Simulation summary

TlInP2 in Cm, Ge substituting for In, under -2% of biaxial strain in the (11-20) plane ({110} on the underlying cubic axes), 1 in 9 by PBE -> lattice constant a 7.245 Å, lattice constant b 4.323 Å, lattice constant c 7.243 Å, mean distance between the dopant and its 4 nearest neighbours 2.428 Å, ΔV_atom/V_atom -0.163 %
Hf2SnS6 in C2/m by PBE+D3(BJ) -> lattice constant a 13.27 Å, lattice constant b 3.616 Å, lattice constant c 8.539 Å, crystal density 5.578 g cm⁻³, average nearest-neighbor distance 2.525 Å, conventional-cell β 103.9 degrees
Au3TaS2Te2 in Cmm2, Nb_Ta, at a (010) biaxial strain of -0.8% (ordered structure's axes), site fraction 1/4 by LDA -> lattice constant a 8.106 Å, lattice constant b 8.745 Å, lattice constant c 5.881 Å, mean distance between the dopant and its 2 nearest neighbours 2.327 Å, ΔV_atom/V_atom -0.086 %
Si4Ge3C in P-43m by LDA -> lattice constant a 5.194 Å
W2S2SeTe in P3m1, Mo_W (next to 3 S and 3 Te), 1/8 substitution by r²SCAN+D3(BJ) -> lattice constant a 3.287 Å, lattice constant c 13.02 Å, mean distance between the dopant and its 6 nearest neighbours 2.557 Å, ΔV_atom/V_atom -0.029 %
Hf3Nb5N8 in Pmm2 by PBEsol -> lattice constant a 3.016 Å, lattice constant b 10.94 Å, lattice constant c 5.232 Å
Ta5NbN6 in Pm by r²SCAN -> lattice constant a 5.208 Å, lattice constant b 2.909 Å, lattice constant c 9.020 Å
Ba2AgSb in Fm-3m, Pb_Sb, 1/8 substitution by PBEsol -> lattice constant a 8.211 Å, mean distance between the dopant and its 8 nearest neighbours 3.595 Å, ΔV_atom/V_atom 0.087 %
NbMoS4 in P-6m2, vanadium-on-Nb substitution, 1/4 substitution by PBE+D3(BJ) -> lattice constant a 3.205 Å, lattice constant c 11.93 Å, mean distance between the dopant and its 6 nearest neighbours 2.373 Å, ΔV_atom/V_atom -1.444 %
BaGa2 in P4/nmm by PBEsol -> lattice constant a 4.586 Å, lattice constant c 7.689 Å
SbSeI in Pnma by PBE+D3(BJ) -> lattice constant a 8.618 Å, lattice constant b 4.112 Å, lattice constant c 10.41 Å; vs measured: a = 8.708, b = 4.131, c = 10.422 Å (on the paper's own axes)
ScIn2AlO6 in R3 by PBEsol -> lattice constant a 5.279 Å, lattice constant c 14.06 Å
SiSn in P63mc by r²SCAN -> lattice constant a 4.239 Å, lattice constant c 6.993 Å, crystal density 4.480 g cm⁻³, average nearest-neighbor distance 2.601 Å, minimum interatomic distance excluding H atoms 2.601 Å
ZrTi2TaSi8 in Pmm2 by r²SCAN -> lattice constant a 3.572 Å, lattice constant b 3.601 Å, lattice constant c 13.96 Å
AgCl in R-3m, S substituting for Cl, under -3% of biaxial strain in the (111) plane, 25% S by PBE -> lattice constant a 3.845 Å, lattice constant c 9.690 Å, mean distance between the dopant and its 6 nearest neighbours 2.745 Å, ΔV_atom/V_atom -4.488 %
SnGe2SiO8 in C2/m by LDA -> lattice constant a 8.699 Å, lattice constant b 5.823 Å, lattice constant c 4.439 Å